Calculated properties

* hexagonal titanium(III) nitride [P6<sub>3</sub>/mmc, No. 194], starting prototype: wurtzite: HSEsol calculated band-gap energy 0.0 eV; vs observed: TiN (rock-salt (B1), Fm-3m): band gap 0 eV (a metal, no gap)
* monoclinic ordered AlSe<sub>0.5</sub>S<sub>0.5</sub> [P2/m, No. 10]: LDA calculated band-gap energy 0.9 eV
* orthorhombic Hg<sub>3</sub>MgS<sub>2</sub>Te<sub>2</sub> [Amm2, No. 38]: HSE06 calculated band-gap energy 0.5 eV
* trigonal Al<sub>5</sub>GaNAs<sub>5</sub> [P3m1, No. 156]: PBEsol calculated band-gap energy 0.0 eV
* trigonal stannous sulfide [P3m1, No. 156], +1.5% (0001) biaxial strain: B3LYP calculated band-gap energy 1.2 eV; vs observed: unstrained SnS (Pnma): band gap 1.1 eV
* half-Heusler IrHfAs: HSE06 calculated band-gap energy 0.4 eV
* rhombohedral CrRbS<sub>2</sub> [R3m, No. 160]: HSE06 calculated band-gap energy 2.5 eV
* ilmenite-type ZnGeO3 [R-3], +1.5% biaxial strain in the (11-20) plane: WC calculated band-gap energy 2.3 eV
* hexagonal Al<sub>3</sub>PtZr<sub>3</sub>Si<sub>2</sub> [P-62m, No. 189]: HSE12s+SOC calculated band-gap energy 0.0 eV
* Rb2Ga2SiGe [P-6m2], +3% biaxial strain in the (0001) plane, other dimensions held: B1WC calculated band-gap energy 0.5 eV
* La3Y3Bi3Te2Se [Cm], at 2 GPa: HSE06 calculated band-gap energy 0.0 eV
* tetragonal Na<sub>2</sub>SbO<sub>3</sub>F [I4mm, No. 107]: r2SCAN calculated band-gap energy 2.3 eV
* Na2LiRhH6 [P-3m1]: HSE06 calculated band-gap energy 3.9 eV
* Mg2Cd3Se5 [R-3m], on the lattice of Mg2Cd3S5: HSE06 calculated band-gap energy 0.9 eV
* tetragonal SnSc<sub>2</sub>ZnN<sub>4</sub> [I-4, No. 82]: AM05 calculated band-gap energy 2.2 eV
* monoclinic InZnCsBr<sub>2</sub>Cl<sub>4</sub> [C2, No. 5]: r²SCAN+D4+SOC calculated band-gap energy 3.8 eV
* orthorhombic CdPb<sub>3</sub>STe<sub>3</sub> [Amm2, No. 38], using the Pb<sub>3</sub>ZnSTe<sub>3</sub> cell parameters: PBEsol0 calculated band-gap energy 1.5 eV
* orthorhombic ordered CdSe<sub>0.2</sub>Te<sub>0.8</sub> [Imm2, No. 44]: LAK calculated band-gap energy 1.2 eV; vs observed: CdSe0.2Te0.8 (alloy, F-43m): band gap 1.43 eV (photoluminescence)
* tetragonal AlTiN<sub>2</sub> [P4/mmm, No. 123]: PBEsol calculated band-gap energy 0.0 eV
* cubic Lu<sub>2</sub>BaS<sub>4</sub> [Fd-3m, No. 227]: RS-DDH calculated band-gap energy 3.9 eV
* rhombohedral Pb<sub>2</sub>BaI<sub>6</sub> [R-3m, No. 166]: rev-vdW-DF2 calculated band-gap energy 2.1 eV
* WC-type molybdenum mononitride [P-6m2, No. 187], applied [1-100]–[11-20] shear of +2.25%: r2SCAN calculated band-gap energy 0.0 eV; vs observed: unstrained MoN (phase not stated): band gap 0 eV (a metal, no gap)
* rhombohedral PtCrS<sub>2</sub> [R-3m, No. 166]: HSE12s (remark: doubtful: it relaxed to a cell whose proportions differ from the given one's by over 8%) calculated band-gap energy 0.0 eV
* Nb2PtAl3 [P63/mmc]: PBEsol calculated band-gap energy 0.0 eV